Calculated properties

At the r2SCAN level, MgCdS2 [P3m1] (remark: without LO-TO splitting) shows a highest zone-center phonon of 329 cm⁻¹. At the r²SCAN+U level, Ba<sub>3</sub>MnSb<sub>2</sub>O<sub>9</sub> [C2/c] (remark: without LO-TO splitting) shows a highest zone-center phonon of 730 cm⁻¹. At the r2SCAN level, KNd(SO<sub>4</sub>)<sub>2</sub> [P-1] (remark: without LO-TO splitting) shows a highest zone-center phonon of 1230 cm⁻¹. At the r2SCAN level, BaCuGaF<sub>6</sub> [C2] (remark: has imaginary modes; without LO-TO splitting) shows a highest zone-center phonon of 537 cm⁻¹. According to r2SCAN, Ba<sub>2</sub>YAlO<sub>5</sub> [P2<sub>1</sub>/c] (remark: without LO-TO splitting) has a highest zone-center phonon of 789 cm⁻¹. At the r2SCAN level, LaCrGe<sub>3</sub> [P6<sub>3</sub>/mmc] (remark: without LO-TO splitting) shows a highest zone-center phonon of 275 cm⁻¹. At the PBEsol+U level, Ba2CdReO6 [Fm-3m] (remark: has imaginary modes; without LO-TO splitting) shows a highest zone-center phonon of 815 cm⁻¹. At the r2SCAN level, AuScS<sub>2</sub> [R-3m] (remark: without LO-TO splitting) shows a highest zone-center phonon of 416 cm⁻¹. At the r2SCAN level, Nd<sub>4</sub>N<sub>2</sub>Se<sub>3</sub> [C2/c] (remark: without LO-TO splitting) shows a highest zone-center phonon of 573 cm⁻¹. According to r2SCAN, LiNb13O33 [C2/m] (remark: has imaginary modes; without LO-TO splitting) has a highest zone-center phonon of 1012 cm⁻¹. According to r²SCAN+U+rVV10, VOBr [Pmmn] (remark: without LO-TO splitting) has a highest zone-center phonon of 596 cm⁻¹. At the r2SCAN level, K3DyV2O8 [P-3m1] (remark: without LO-TO splitting) shows a highest zone-center phonon of 966 cm⁻¹. According to r²SCAN+U, Fe2O3 [Pna21] (remark: without LO-TO splitting) has a highest zone-center phonon of 736 cm⁻¹. Measurements on Fe2O3 (corundum-type alpha, R-3c) find a highest zone-centre phonon of 614 cm⁻¹ (powder, Raman). According to r2SCAN, Sr2BiScO6 [Fm-3m] (remark: has imaginary modes; without LO-TO splitting) has a highest zone-center phonon of 781 cm⁻¹. At the r2SCAN level, MgHfMoO6 [P42nm] (remark: has imaginary modes; without LO-TO splitting) shows a highest zone-center phonon of 855 cm⁻¹. According to r²SCAN+rVV10, beta′-As<sub>2</sub>Te<sub>3</sub> [P2<sub>1</sub>/m] (remark: has imaginary modes; without LO-TO splitting) has a highest zone-center phonon of 208 cm⁻¹. When As2Te3 (alpha, monoclinic, C2/m) is measured, the highest zone-centre phonon is 200 cm⁻¹ (powder, 300 K, Raman spectroscopy). According to r²SCAN+U, Ca<sub>3</sub>Mn<sub>2</sub>Ge<sub>3</sub>O<sub>12</sub> garnet [I4<sub>1</sub>/a] (remark: without LO-TO splitting) has a highest zone-center phonon of 815 cm⁻¹. According to r2SCAN, Ca<sub>5</sub>Si<sub>2</sub>N<sub>6</sub> [C2/c] (remark: without LO-TO splitting) has a highest zone-center phonon of 888 cm⁻¹. According to r2SCAN, Ag5OF5 [C2/m] (remark: has imaginary modes; without LO-TO splitting) has a highest zone-center phonon of 373 cm⁻¹. According to r2SCAN, θ-CuAl2 [I4/mcm] (remark: without LO-TO splitting) has a highest zone-center phonon of 333 cm⁻¹. According to r2SCAN, Ba<sub>2</sub>SrBiO<sub>6</sub> [P2<sub>1</sub>/c] (remark: without LO-TO splitting) has a highest zone-center phonon of 602 cm⁻¹. At the r2SCAN level, AgZnVO4 [I-4] (remark: without LO-TO splitting) shows a highest zone-center phonon of 851 cm⁻¹. At the r2SCAN level, K3LiIrO4 [C2/c] (remark: without LO-TO splitting) shows a highest zone-center phonon of 711 cm⁻¹. According to r2SCAN, MgSiP<sub>2</sub> [Pna2<sub>1</sub>] (remark: without LO-TO splitting) has a highest zone-center phonon of 499 cm⁻¹.